DFT-PBEsol predicts that CCsO5Pu (P63/mmc) has a magnetic moment per atom of 0.4 μB per atom.
TM gives Cr3Ga4Mn4Mo4W (P-43m) (remark: doubtful) a magnetic moment per atom of 0.5 μB per atom.
DFT-r2SCAN gives Al2CoCrPt2Ti2 (Pmmm) (+1.5% uniaxial strain along [100]) (remark: doubtful) a magnetic moment per atom of 0.1 μB per atom.
DFT-HSE06 gives Ta2Te8VW (P3m1) (+1.6% biaxial strain in the (0001) plane, other dimensions held) (remark: doubtful: the k-mesh, or the interpolation on it, may be too coarse) a magnetic moment per atom of 0.2 μB per atom.
SOGGA11 predicts that AlFeSn (I4mm) (+0.75% biaxial strain in the (001) plane) has a magnetic moment per atom of 0.3 μB per atom.
DFT-r2SCAN gives ordered Ta0.25Nb0.75Fe2 (R3m) (spins ferromagnetic) a magnetic moment per atom of 1.5 μB per atom.
OFR2 gives Pb2RuTaO6 (P4/mmm) (-1% biaxial strain in the (110) plane) a magnetic moment per atom of 0.1 μB per atom.
SCAN gives F6NiSb (R-3) (at 6 GPa) a magnetic moment per atom of 0.1 μB per atom.
PBEsol0 predicts that MnGe7SeTe7 (Cm) has a magnetic moment per atom of 0.3 μB per atom.
DFT-r2SCAN predicts that Co2Cu7 (P-31m) has a magnetic moment per atom of 0.4 μB per atom.
DFT (LDA) predicts that Fe2Mn (C2/m) has a magnetic moment per atom of 0.0 μB per atom.
DFT-HSE06 predicts that BaFeLa2S5 (I4/mcm) (spins ferromagnetic) has a magnetic moment per atom of 0.4 μB per atom.
DFT-HSE06 predicts that infinite-layer LaNiO2 (+0.8% uniaxial strain along [001]) has a magnetic moment per atom of 0.2 μB per atom.
TASK gives Fe2MgO9Sr3 (P-3m1) (on the lattice of Ba3MgFe2O9) a magnetic moment per atom of 0.0 μB per atom.
DFT-r2SCAN gives Al5Co2IrNiRu (Amm2) a magnetic moment per atom of 0.1 μB per atom.
MS-B86bl gives C2CrN2Nb3 (P3m1) a magnetic moment per atom of 0.3 μB per atom.
DFT-HSE06 predicts that U3O8 (Cmmm) (+2.25% biaxial strain in the (010) plane) has a magnetic moment per atom of 0.2 μB per atom.
AM05 gives Cd3Mg4MnS4Te4 (Cm) a magnetic moment per atom of 0.3 μB per atom.
Experiment gives unstrained CoGeMn (Ni2In type, P63/mmc) a saturation moment per atom of 0.9 μB. HISS predicts that CoGeMn (P63/mmc) (-0.75% uniaxial strain along [11-20]) has a magnetic moment per atom of 1.5 μB per atom.
PBEsol+SOC gives CrCu2Fe5 (I4/mmm) (remark: doubtful) a magnetic moment per atom of 1.2 μB per atom.
DFT-PBEsol gives Co2Rh2Ru3 (C2/m) a magnetic moment per atom of 0.3 μB per atom.
rev-vdW-DF2 predicts that PtS6VZr (P3m1) (on the lattice of HfZrPtS6) has a magnetic moment per atom of 0.1 μB per atom.
DFT-PBEsol predicts that F8InLi2Ni (Cmmm) (at 9 GPa) has a magnetic moment per atom of 0.1 μB per atom.
DFT-HSE06 predicts that antiperovskite Co3FeN has a magnetic moment per atom of 1.6 μB per atom.
Experiment gives unstrained CoInMn2 (F-43m) a saturation moment per atom of 0.475 μB (polycrystal, 5 K, SQUID). DFT-PBEsol predicts that CoInMn2 (F-43m) (+1.2% biaxial strain in the (001) plane) (remark: doubtful) has a magnetic moment per atom of 0.5 μB per atom.
As measured, Fe0.75Co0.25 (alloy, Im-3m) has a saturation moment per atom of 2.45 μB (magnetization). DFT (LDA) predicts that CoFe3 (R-3m) has a magnetic moment per atom of 2.2 μB per atom.
DFT-PBEsol gives Nb2CrMn3Ni6 (C2/m) (on the lattice of Nb2CrMn3Ru6) a magnetic moment per atom of 1.2 μB per atom.
DFT-PBEsol gives Cu2O4Y (I41/a) (+3% biaxial strain in the (001) plane, other dimensions held) a magnetic moment per atom of 0.1 μB per atom.
DFT-PBEsol gives CrPbRh2 (I4/mmm) (+1% biaxial strain in the (001) plane) a magnetic moment per atom of 0.0 μB per atom.
rMS-RPBEl gives MnIrP (P-62m) a magnetic moment per atom of 1.1 μB per atom.
AM05 predicts that CoFeNi5Pt (Pmm2) has a magnetic moment per atom of 1.0 μB per atom.
Measurements on CoPt (P4/mmm) find a net moment of 1.2 μB/atom. DFT-PBEsol gives L10 CoPt (spins 120° spiral) a magnetic moment per atom of 0.0 μB per atom.